First-principles data

PBE predicts that Sr4ScNbO8 in C2/m has an average distance from the Sc site to its 6 nearest neighbors of 2.091 Å.

rev-vdW-DF2 gives Sr₂H₂ClBr in P4mm ([110]–[001] shear strain: +4.5%) an E_strained − E_unstrained of 3.370 meV per atom and a stress in shear of 1.171 GPa.

PBEsol predicts that PbFe₂ in P6₃/mmc has a total magnetic moment per atom of 1.53 μB per atom.

As measured, unstrained TiBaO3 (Pm-3m) has a band gap of 3.41 eV (thermal gap from high-temperature equilibrium conductivity (above 600 C), conductivity minimum vs PO2). HSE06 predicts that cubic TiBaO₃ in Pm3̄m (under biaxial strain of +1.5% in the (110) plane) has a calculated smallest direct gap of 2.963 eV.

MACE-MPA-0 (machine-learned potential) predicts that PbCdS2 in P3m1 (remark: doubtful: it includes the strain energy of another functional's geometry) has a ΔHf of -0.48 eV atom⁻¹.

When MoB2 (R-3m) is measured, the bulk modulus is 314 GPa (powder, synchrotron XRD in diamond anvil cell to 24.1 GPa). r2SCAN+rVV10 predicts that MoB₂ in P6₃/mmc has a bulk modulus B of 316 GPa.

PBEsol predicts that In₃Al₃Sc₂O₁₂ in R3 has a me* of 0.34 m_0.

PBE gives Sn₂CO₆ in C222 (under 3 GPa pressure) (remark: doubtful) an orientationally averaged effective hole mass (harmonic average) of 5.834 m_0.

PET-OMAD-S (machine-learned potential) gives Si2GeSn in P3m1 an average volume per atom of 24.0 Å³/atom.

SevenNet-0 (machine-learned potential) gives LiNaSb₂F₁₂ in R3̄m (remark: without LO-TO splitting) a top zone-centre optical mode of 663 cm⁻¹.

PBEsol predicts that Cr₄MgO₈ in F4̄3m (spins antiparallel between neighbouring (001) planes) has a highest spin moment of any atom of 2.543 μB.

PBEsol predicts that Al₂ScInO₆ in P2₁/c has an average distance from the In site to its 6 nearest neighbors of 2.212 Å.

r2SCAN predicts that YNa₃Cl₆ in Fm3̄m has a total-energy difference E − E_P21/c of 154.1 meV per atom.

In experiments on MgO (Fm-3m), the band gap is 7.8 eV (rock-salt, approximate). GW (G0W0 from PBE) gives MgO a calculated bandgap of 7.34 eV.

PBEsol predicts that La₄O₄SSe in P2/m (+3.6% biaxial (001) strain at constant perpendicular cell length) (remark: doubtful) has a me* of 0.80 m_0.

PBEsol gives an atomically thin sheet of NbO₂ (uniaxially strained by -0.8% along a shortest lattice vector) (remark: doubtful: the cells may differ in a second way, such as a distortion that only some of them made, so their differences needn't come from the stated change) an average nearest-neighbor distance ⟨dNN⟩ of 2.016 Å, a shortest O nearest-neighbour distance of 2.016 Å, a largest O–ligand distance in the first coordination shell of 2.092 Å and a lateral strain ε_lat (in-plane) of 0.896 %.